DFT results

Formula & Space group & Case & Theory & Remark & Vacuum work function [eV] & experiment \\
\hline
cubic Ti3Sn & Pm-3m, cubic & (111) facet, 7.2 Å thin film & revPBE & - & 3.73 & - \\
WC-type WN & - & (11-20) facet, 10.0 Å thin film & r²SCAN & - & 4.46 & WN (phase not stated): work function = 5 eV (capacitor top electrode material) \\
ZrTiCS & R3m & (11-20) surface, 6.7 Å film & vdW-DF-cx & - & 3.21 & - \\
tetragonal AgCuAl2 & P4mm, tetragonal & (110) facet, 7.9 Å thin film & PBE+D3 & - & 4.32 & - \\
MnP-type IrSi & Pnma & (001) surface, 12.5 Å film & GGA-PBEsol & - & 4.85 & IrSi (Pnma): work function = 5.08 eV (photoemission in UHV) \\
hexagonal NbSe2 & P63/mmc, hexagonal & ultrathin sheet, 1 ML & LDA & - & 5.78 & NbSe2 (P63/mmc): work function = 5.9 eV \\
MnFeP2 & Pmn21 & (010) surface, 15.5 Å film & GGA-PBE & - & 4.67 & - \\
trigonal Au3AgIn & P3m1, trigonal & (11-20) facet, 4.6 Å thin film & r²SCAN & - & 4.73 & - \\
fcc Pd & - & (001) facet, 9.7 Å thin film & WC & - & 5.07 & Pd (fcc (A1), Fm-3m): work function = 4.99 eV \\
MoCrSi2 & P21 & (001) surface, 4.7 Å film & LDA & - & 4.21 & - \\
trigonal HfNbCrN3 & P3m1, trigonal & (11-20) facet, 4.8 Å thin film & r²SCAN & doubtful & 3.57 & - \\
orthorhombic HfTaSi4 & Pmma, orthorhombic & (100) facet, 7.2 Å thin film & LDA & - & 4.60 & - \\